InAg5Sb (P4/mmm) by BEEF-vdW → formation energy 0.06 eV per atom
Al2Na2Se3S (P1) by PBEsol → formation energy -1.05 eV per atom
BaSrH3I (C2/m) by LDA → formation energy -1.09 eV per atom
Y4Se3O4 (Amm2) by PBEsol → formation energy -2.91 eV per atom
Ac4N2O3 (C2/m) by PBEsol → formation energy -2.27 eV per atom
Ir6WTa (P-6m2) by PBEsol → formation energy -0.53 eV per atom
TeBiI (P3m1) by r2SCAN+D3(BJ) → formation energy -0.53 eV per atom [lab value: formation enthalpy -82.58 kJ/mol (298 K, EMF data of Aliev and Babanly 2008)]
InSbSSe2 (P3m1) by HSE06+D3(BJ) → formation energy -0.49 eV per atom